Task: estimate the HSE06@PBE result for Ge2SSe (space group P21/m) (-2.4% uniaxial strain along [100], other dimensions held).
Answer: calculated direct gap E_g,dir 1.474 eV
In the lab, unstrained Ge2SSe (alloy, Pnma) shows a smallest direct gap of 1.38 eV (polarised absorption and photoreflectance).